{"compound": "AlGaBP₃", "space_group": "Imm2, no. 44", "method": "PBEsol", "computed min. direct gap [eV]": 0.688}
{"compound": "strontium tungstate", "space_group": "I4₁/amd, no. 141", "method": "GW (G₀W₀@r2SCAN)", "computed min. direct gap [eV]": 7.303}
{"compound": "MgCdZn4Se6", "space_group": "P3m1", "method": "SCAN", "computed min. direct gap [eV]": 1.371}
{"compound": "In3Al3P4As2", "space_group": "P3m1", "system": "+1% biaxial strain in the (0001) plane", "method": "DD-r2SCANH", "computed min. direct gap [eV]": 1.929}
{"compound": "Hf₂La₂O₅Se₂", "space_group": "I4/mmm, no. 139", "method": "revTPSS", "computed min. direct gap [eV]": 1.883}
{"compound": "Ag₂CeK₂S₄", "space_group": "C2/m, no. 12", "method": "HSE06", "computed min. direct gap [eV]": 1.686}
{"compound": "molybdenum disulfide", "space_group": "P6̄m2, no. 187", "system": "at 2 GPa", "method": "DSH", "computed min. direct gap [eV]": 2.148, "50th-percentile optical transition energy [eV]": 4.666}
{"compound": "NbScSrBaO₆", "space_group": "R3, no. 146", "method": "DD-r2SCANH", "computed min. direct gap [eV]": 5.080}
{"compound": "C₁₄H₁₂F₄I₂N₂", "space_group": "P2₁/c, no. 14", "method": "GW (G₀W₀@r2SCAN)", "computed min. direct gap [eV]": 5.911}
{"compound": "Sn4Ge4SeSTe6", "space_group": "P-1", "system": "+2.4% biaxial strain in the (001) plane", "method": "r²SCAN", "computed min. direct gap [eV]": 0.221}
{"compound": "BaCu3InS4", "space_group": "Ama2", "measured": "band gap = 2.02 eV (UV-vis diffuse reflectance)", "method": "HSE06", "computed min. direct gap [eV]": 2.104, "50th-percentile optical transition energy [eV]": 6.354}
{"compound": "anti-K2NiF4-type Bi₂Ca₄O", "system": "+4.5% biaxial strain in the (100) plane, other dimensions held", "method": "SOGGA11-X", "computed min. direct gap [eV]": 2.627}
{"compound": "C₁₇H₁₀FN₃O₂", "space_group": "P1̄, no. 2", "system": "at 3 GPa", "method": "DD-r2SCANH", "computed min. direct gap [eV]": 3.876}
{"compound": "Bi₃SbSe₂Te₄", "space_group": "Pm, no. 6", "method": "r2SCAN+rVV10", "computed min. direct gap [eV]": 0.429}
{"compound": "Mg2Hg2SSe3", "space_group": "R3m", "system": "+1.5% uniaxial strain along [1-100]", "method": "B1WC", "computed min. direct gap [eV]": 0.851}
{"compound": "C₁₀H₆O₆", "space_group": "C2/c, no. 15", "system": "at 1.5 GPa", "method": "HISS", "computed min. direct gap [eV]": 3.420}
{"compound": "XeC₂O₄F₂", "space_group": "C2/m, no. 12", "system": "-1.5% biaxial strain in the (100) plane", "method": "HSE12", "computed min. direct gap [eV]": 5.399}
{"compound": "NbOBr₂I", "space_group": "C2, no. 5", "method": "GW (G₀W₀@HSE06)", "computed min. direct gap [eV]": 2.796}
{"compound": "ZnAg₂SiTe₄", "space_group": "I4̄2m, no. 121", "method": "r²SCAN", "computed min. direct gap [eV]": 0.464}
{"compound": "CdMoSr₂O₆", "space_group": "Fm3̄m, no. 225", "method": "M06-HF", "computed min. direct gap [eV]": 10.54}
{"compound": "AlIn₃YN₅", "space_group": "Imm2, no. 44", "method": "PBEsol", "computed min. direct gap [eV]": 0.463}
{"compound": "SnPb₂SSe₂", "space_group": "Imm2, no. 44", "method": "r²SCAN", "computed min. direct gap [eV]": 0.200}
{"compound": "InAlCs₂C₄O₁₂", "space_group": "P1̄, no. 2", "method": "evGW0@r2SCAN", "computed min. direct gap [eV]": 7.308}
{"compound": "tetragonal CaTiO3", "space_group": "I4/mcm", "system": "+0.75% shear strain between [100] and [001]", "measured": "unstrained CaTiO3 (orthorhombic perovskite, Pnma): smallest direct gap = 3.5 eV (Gamma-Gamma, approximate)", "method": "r2SCAN0", "computed min. direct gap [eV]": 4.928}
{"compound": "carbon disulfide", "space_group": "P4₂/mnm, no. 136", "system": "at 2 GPa", "method": "DD-r2SCANH", "computed min. direct gap [eV]": 4.141}
{"compound": "Ge2H2Cl4", "space_group": "P21/c", "method": "HSE06+D3", "computed min. direct gap [eV]": 5.545}
{"compound": "Pt₂HfSe₃Te₃", "space_group": "P31m, no. 157", "method": "r2SCAN+D3(BJ)", "computed min. direct gap [eV]": 0.665}
{"compound": "ordered Mg₀.₂₅Zn₀.₇₅O", "space_group": "Cm, no. 8", "measured": "Mg0.25Zn0.75O (alloy, wurtzite, P63mc): band gap = 3.8 eV (film, 300 K, optical absorption)", "method": "HSE06@PBE", "computed min. direct gap [eV]": 3.132}
{"compound": "NaKFrSb", "space_group": "P3̄m1, no. 164", "method": "vdW-DF-cx", "computed min. direct gap [eV]": 0.334}
{"compound": "HfZrO4", "space_group": "I41/amd", "method": "PBE0@PBE", "computed min. direct gap [eV]": 6.202}
{"compound": "MgSn2Cl6", "space_group": "C2/m", "method": "r²SCAN", "computed min. direct gap [eV]": 3.732}
{"compound": "C₁₆H₄Cl₄N₄", "space_group": "P1̄, no. 2", "system": "at 6 GPa", "method": "rev-vdW-DF2", "computed min. direct gap [eV]": 1.444}